Computed values

compound	symmetry	case	theory	remark	result	measured
Ta5Fe	P4/mmm	-2.4% biaxial strain in the (100) plane	hybrid DFT (HSE06)	-	lowest optical phonon frequency at Γ (imaginary shown as negative) 42.14 cm^-1	-
tetragonal YOF	-	-	CAM-B3LYP	-	theoretical VBM–CBM gap 9.65 eV	YOF (R-3m): band gap = 7.2 eV (powder)
ilmenite-type MnNiO3	R-3, no. 148	-3% biaxial strain in the (0001) plane	PET-OMat-S (machine-learned potential)	-	mean atomic volume 9.5 Å^3/atom	-
YHf2	R-3m, no. 166	-	DFT (PBEsol)	-	bulk modulus B 76 GPa	-
Sc2InAl2N5	R-3m, no. 166	-	DFT (PBEsol)	-	E_form -1.28 eV per atom	-
scheelite LuNbO4	-	-0.5% biaxial strain in the (001) plane	r2SCAN+D3(BJ)-ATM	-	mean electronic dielectric constant ε∞ 4.601; directionally averaged long-wavelength refractive index 2.145; birefringence n∥ − n⊥ relative to the optic axis -0.073	-
Na2LiRhCl6	R3	+0.8% uniaxial strain along [0001]	DFT (r2SCAN)	-	strain energy per atom 0.095 meV atom⁻¹; uniaxial stress (+ tensile, − compressive) 0.162 GPa	-
FeCo5Te6	R-3, no. 148	-	DFT (PBEsol)	-	mean atomic volume 16.7 Å^3/atom	-
Ba6SeSTe4	C2/m, no. 12	-	DFT (r2SCAN)	doubtful	electron effective mass m* 0.40 mₑ	-
MnPdNi10	C2/m	-	DFT (PBEsol)	-	E_form 0.00 eV per atom	-
LiRbKSb	F-43m, no. 216	-	DFT (r2SCAN)	-	electron effective mass m* 0.13 mₑ	-
Rh2CdIn	P4/mmm, no. 123	-	hybrid DFT (HSE06)	-	density of states within about 0.2 eV of the Fermi energy 0.300 states/eV per atom; Fermi-surface average of vF 6.865 10⁵ m/s; GH 72.09 GPa; isotropic Young's modulus in the Voigt–Reuss–Hill (VRH) scheme 187.9 GPa; second-order elastic constant C11 224.4 GPa; second-order elastic constant C12 130.1 GPa	-